First-principles data

With PET-OMAD-S (machine-learned potential), we obtain for CuPdPtHf (I-4m2, tetragonal) an average volume per atom of 15.1 A^3/atom.
Calculations on Nb₂FeBa₃O₉ (P-3m1, trigonal) with PBEsol yield an average volume per atom of 13.4 A^3/atom.
Calculations on CdMgSeS (Pmm2, orthorhombic) (-1.5% (001) biaxial strain) with r2SCAN yield an average volume per atom of 20.1 A^3/atom.
In the lab, Co3YB2 (P6/mmm) shows a volume of 11.01 Å³/atom (diffraction). Calculations on Co₃YB₂ (P6/mmm, hexagonal) with r2SCAN yield an average volume per atom of 10.7 A^3/atom.
With PET-OMat-S (machine-learned potential), we obtain for InCrHf₂ (P4/mmm, tetragonal) (+0.8% uniaxial strain parallel to [100]) an average volume per atom of 19.3 A^3/atom.
Calculations on ZnYAsO (P4/nmm, tetragonal) with r2SCAN yield an average volume per atom of 17.2 A^3/atom.
Calculations on ZrCu₂P₂ (P-3m1, trigonal) with WC yield an average volume per atom of 15.2 A^3/atom.
With HSE06, we obtain for Mo₃VZr₂N₆ (P312, trigonal) an average volume per atom of 10.3 A^3/atom.
As measured, As2Se3 (P21/c) has a volume of 25.62 Å³/atom (diffraction). Calculations on monoclinic As2Se3 (P21/c) with rVV10 yield an average volume per atom of 26.7 A^3/atom.
With PBEsol, we obtain for AgMgSbO4 (I-4) an average volume per atom of 16.8 A^3/atom.
Calculations on ZnBa₂ (I4/mcm, tetragonal) with PBEsol yield an average volume per atom of 40.2 A^3/atom.
Calculations on SnGaTi₂ (I-4m2, tetragonal) with optPBE-vdW yield an average volume per atom of 18.0 A^3/atom.